Task: estimate the GGA-PBEsol result for intermetallic TaNb$_2$Ru$_9$ (P4/mmm, #123).
Answer: density of states within about 0.4 eV of the Fermi level 1.122 states/eV per atom

Q: What does GGA-PBEsol give for Ni (Fm-3m)?
A: The density of states within about 0.2 eV of the Fermi level is 1.626 states/eV per atom, the mean Fermi velocity is 2.901 10⁵ m/s, the spin polarisation near the Fermi level is -78.80 % and the largest spin moment on one atom is 0.662 μB.
Measurements on Ni (Fm-3m) find an ordered moment of 0.62 μB (for Ni, neutron scattering).

Task: estimate the LDA result for the tantalum niobium vanadium nitride TaNbVN$_3$ (P3m1, #156).
Answer: volume 9.7 Å³ per atom

Q: What does SCAN give for the tantalum platinum silicide TaPt$_7$Si$_8$ (Pm, #6)?
A: The density of states within about 0.4 eV of the Fermi level is 0.285 states/eV per atom.

Q: What does rigid-ion Morse (force field) give for ordered Sn$_{0.5}$Si$_{0.5}$O$_2$ (Cmmm, #65)?
A: The volume is 10.1 Å³ per atom.

Q: What does GGA-PBE give for ordered Hf$_{0.5}$Ti$_{0.5}$O$_2$ (Pc, #7) (-1% biaxial strain in the (001) plane)?
A: The volume is 10.9 Å³ per atom.

Q: What does LDA give for a freestanding sheet of molybdenum sulfide MoS$_2$ (-0.8% uniaxial strain in its plane, at right angles to a shortest lattice vector)?
A: The ionization potential is 6.02 eV.

Task: estimate the LDA result for In$_2$B$_4$N$_3$P$_3$ (Amm2, #38).
Answer: computed smallest direct gap 0.597 eV

Task: estimate the GGA-PBEsol result for chalcopyrite ZnSiAs$_2$ (I-42d, #122).
Answer: mean electron mass 0.34 electron masses

Q: What does vdW-DF-cx give for the tin telluride SnTe$_2$ (P-3m1, #164) (remark: without LO-TO splitting)?
A: The top optical phonon is 146 cm⁻¹.

Q: What does PBE+U give for SrLaMn4O7 (P21)?
A: The largest spin moment on one atom is 4.500 μB.

Q: What does rev-vdW-DF2 give for 1T-GeSe2 (P-3m1) (on the lattice of SnSe2)?
A: The mean Fermi velocity is 3.163 10⁵ m/s.

Q: What does rev-vdW-DF2 give for intermetallic RuIn$_2$ (Fddd, #70) (remark: doubtful: it includes the strain energy of another functional's geometry)?
A: The energy of formation is 0.08 eV per atom.

Q: What does LDA give for GeSb$_2$Te$_4$ (R-3m, #166) (-1% uniaxial strain along [1-100])?
A: The energy relative to the unstrained cell is 0.339 meV/atom and the uniaxial stress, positive in tension is -0.420 GPa.

Q: What does B3LYP give for ordered Hg$_{0.5}$Zn$_{0.5}$S (R3m, #160)?
A: The computed smallest direct gap is 1.856 eV.

Q: What does GGA-PBEsol give for Ba2SrIrO6 (Fm-3m) (-3% uniaxial strain along [001], other dimensions held) (remark: not the ground state; doubtful)?
A: The density of states within about 0.2 eV of the Fermi level is 0.862 states/eV per atom and the spin polarisation near the Fermi level is 25.68 %.

Q: What does LDA give for rocksalt SrTe (Fm-3m, #225) (+1.2% uniaxial strain along [001])?
A: The energy relative to the unstrained cell is 1.350 meV/atom and the uniaxial stress, positive in tension is 1.059 GPa.

Task: estimate the GGA-PBEsol result for Na5InSe2S2 (P21) (+1% uniaxial strain along [001]).
Answer: hole mass (harmonic mean over directions) 0.557 m_e, energy relative to the unstrained cell 0.113 meV/atom and uniaxial stress, positive in tension 0.212 GPa

Q: What does GGA-PBEsol give for ordered Ta$_{0.5}$Nb$_{0.5}$C (Pmm2, #25)?
A: The energy of formation is -0.23 eV per atom.

Task: estimate the r²SCAN result for CoFe (Pm-3m).
Answer: density of states within about 0.2 eV of the Fermi level 0.276 states/eV per atom, spin polarisation near the Fermi level -3.20 % and largest spin moment on one atom 3.172 μB
In experiments on it, the ordered moment is 2.8 μB (for Fe, ordered alloy, approximate, neutron diffraction and magnetization).

Task: estimate the B3LYP result for 2H-SnS$_2$ (P-3m1, #164).
Answer: computed band gap 2.41 eV
When it is measured, the band gap is 2.28 eV (single crystal, p-type, halogen-free vapor transport, 5% excess sulfur).

Task: estimate the GGA-PBE result for Li2NiCo3O8 (R3m).
Answer: energy of formation -1.21 eV per atom

Task: estimate the GGA-PBE result for the indium scandium oxide InScO$_3$ (R3c, #161) (remark: doubtful: it includes the strain energy of another functional's geometry).
Answer: energy of formation -2.47 eV per atom

Q: What does GGA-PBEsol give for Mn$_2$OS (P2$_1$/m, #11)?
A: The shortest distance from O to its first shell of neighbours is 2.057 Å and the longest distance from O to its first shell of neighbours is 2.194 Å.